Simulation summary

[GGA-PBEsol] BaSrRu2O6 [Imm2]: lattice constant a = 5.567 Å, lattice constant b = 7.875 Å, lattice constant c = 5.610 Å, density = 7.064 g/cm³, mean distance to the nearest neighbour = 2.099 Å, shortest distance from O to its first shell of neighbours = 1.980 Å
[WC] layered lithium cobalt dioxide [R-3m, no. 166]: volume = 7.9 Å³ per atom [experiment: volume 8.04 Å³/atom (298 K, diffraction)]
[r2SCAN meta-GGA] GeNi₈Si₇ [Pm, no. 6], uniaxial strain ∥ [100]: +4.5%, transverse dimensions constant: density of states within about 0.4 eV of the Fermi level = 0.275 states/eV per atom, uniaxial stress, positive in tension = 11.46 GPa
[r2SCAN+rVV10] Al2PAs [R3m]: computed smallest direct gap = 2.533 eV
[r2SCAN meta-GGA] Au2InGaO4 [C2/m]: shortest distance from Ga to its first shell of neighbours = 1.986 Å, longest distance from Ga to its first shell of neighbours = 2.039 Å
[DFT-LDA] Pb₂SSe [Amm2, no. 38]: hole mass (harmonic mean over directions) = 0.218 m_e
[PET-OMAD-S+D3(BJ) (machine-learned potential)] In3AlP4 [P-4m2]: volume = 23.4 Å³ per atom
[HSE06@PBE] MgO₃Zn₂ [P3m1, no. 156], at 16 GPa: computed band gap = 3.35 eV [experiment: MgO3Zn2 (alloy, P63mc): band gap 3.99 eV (film, optical transmission)]
[GGA-PBEsol] BiSb3Te6, sheet, +1% biaxial strain in its plane (remark: doubtful): hole mass (harmonic mean over directions) = 0.425 m_e
[HSE06@PBE] Ge₅Si [I-4m2, no. 119], at 1.5 GPa: computed smallest direct gap = 0.964 eV
[MS2] Pb₄SSe₃ [Pmm2, no. 25], Pm before optimization (remark: doubtful: it includes the strain energy of another functional's geometry): formation energy = -0.51 eV per atom
[DFT-LDA] scandium monoarsenide [F-43m, no. 216] (remark: without LO-TO splitting): highest zone-center phonon frequency = 257 cm⁻¹
[GGA-PBEsol] Al₃LaMg₂ [P6/mmm, no. 191]: bulk modulus = 60 GPa
[GGA-PBEsol] Re₂S₃Se, freestanding sheet (remark: doubtful: the cells may differ in a second way, such as a distortion that only some of them made, so their differences needn't come from the stated change): work function = 4.45 eV
[r2SCAN meta-GGA] cesium bismuth double molybdate [P-3m1, no. 164] (remark: doubtful): hole mass (harmonic mean over directions) = 2.065 m_e
[GGA-PBEsol] MgO₂Zn [R-3m, no. 166]: lattice constant a = 3.002 Å, lattice constant c = 29.35 Å, density = 5.292 g/cm³, mean distance to the nearest neighbour = 2.113 Å, shortest distance from Mg to its first shell of neighbours = 2.098 Å, longest distance from Mg to its first shell of neighbours = 2.115 Å